Calculated properties

orthorhombic RbAs (P212121, #19) by r2SCAN+rVV10 (remark: with a line 91% as strong at 97 cm⁻¹) => strongest infrared line 113 cm⁻¹
monoclinic CsBiP2S6 (P21, #4) by r2SCAN+rVV10 => strongest infrared line 652 cm⁻¹, strength of the strongest infrared line 567 km/mol per formula unit, strength per volume of all the infrared lines 12.15 km/mol per Å³, share of the strongest infrared line in the strength of all 18 %, highest vibration at Γ, without the longitudinal shift 661 cm⁻¹
monoclinic Bi2GaAlO6 (Pm, #6) by r2SCAN+rVV10 (remark: with a line 90% as strong at 266 cm⁻¹) => strongest infrared line 463 cm⁻¹
cubic Cs2KFeF6 (Fm-3m, #225) by PBE+U => strongest infrared line 407 cm⁻¹, strength of the strongest infrared line 1275 km/mol per formula unit, strength per volume of all the infrared lines 10.71 km/mol per Å³, highest vibration at Γ, without the longitudinal shift 476 cm⁻¹
K3P (P63/mmc) by r²SCAN (remark: with a line 81% as strong at 145 cm⁻¹) => strongest infrared line 167 cm⁻¹
CsRbBr2 (R-3m) by r2SCAN+rVV10 => strongest infrared line 89 cm⁻¹, strength of the strongest infrared line 115 km/mol per formula unit, strength per volume of all the infrared lines 1.03 km/mol per Å³, share of the strongest infrared line in the strength of all 64 %, highest vibration at Γ, without the longitudinal shift 91 cm⁻¹
CsSH (I4/m) by r²SCAN => strongest infrared line 2532 cm⁻¹, strength of the strongest infrared line 230 km/mol per formula unit, strength per volume of all the infrared lines 5.43 km/mol per Å³, share of the strongest infrared line in the strength of all 54 %, highest vibration at Γ, without the longitudinal shift 2537 cm⁻¹
Ac2O2(NO3)I (P4bm) by r2SCAN+rVV10 (remark: with a line 84% as strong at 1260 cm⁻¹) => strongest infrared line 1545 cm⁻¹
rhombohedral (Br2)(NH3)2 (R-3m, #166) by r2SCAN+D4 => strongest infrared line 3559 cm⁻¹, strength of the strongest infrared line 486 km/mol per formula unit, strength per volume of all the infrared lines 17.09 km/mol per Å³, highest vibration at Γ, without the longitudinal shift 3559 cm⁻¹
HgCl (I4/mmm) by r2SCAN+rVV10 => strongest infrared line 223 cm⁻¹, strength of the strongest infrared line 187 km/mol per formula unit, strength per volume of all the infrared lines 5.75 km/mol per Å³, share of the strongest infrared line in the strength of all 61 %, highest vibration at Γ, without the longitudinal shift 266 cm⁻¹; vs measured: highest zone-centre phonon 279 cm⁻¹ (Raman and infrared spectroscopy)
monoclinic KTlAg2S2 (Pm, #6) by r2SCAN+rVV10 => strongest infrared line 289 cm⁻¹, strength of the strongest infrared line 276 km/mol per formula unit, strength per volume of all the infrared lines 7.33 km/mol per Å³, share of the strongest infrared line in the strength of all 25 %, highest vibration at Γ, without the longitudinal shift 331 cm⁻¹
orthorhombic cesium dihydrogen arsenate by r²SCAN => strongest infrared line 2534 cm⁻¹, strength of the strongest infrared line 4249 km/mol per formula unit, strength per volume of all the infrared lines 88.01 km/mol per Å³, share of the strongest infrared line in the strength of all 38 %, highest vibration at Γ, without the longitudinal shift 2690 cm⁻¹
orthorhombic Tl2Ag2SiS4 (Fddd, #70) by r2SCAN+rVV10 => strongest infrared line 472 cm⁻¹, strength of the strongest infrared line 632 km/mol per formula unit, strength per volume of all the infrared lines 12.77 km/mol per Å³, share of the strongest infrared line in the strength of all 23 %, highest vibration at Γ, without the longitudinal shift 514 cm⁻¹
orthorhombic lithium aluminum disulfide (LiAlS2) (Pna21, #33) by r²SCAN => strongest infrared line 446 cm⁻¹, strength of the strongest infrared line 373 km/mol per formula unit, strength per volume of all the infrared lines 22.49 km/mol per Å³, share of the strongest infrared line in the strength of all 21 %, highest vibration at Γ, without the longitudinal shift 474 cm⁻¹
monoclinic KSbS2 (Cc, #9) by r2SCAN+rVV10 (remark: with a line 95% as strong at 141 cm⁻¹) => strongest infrared line 284 cm⁻¹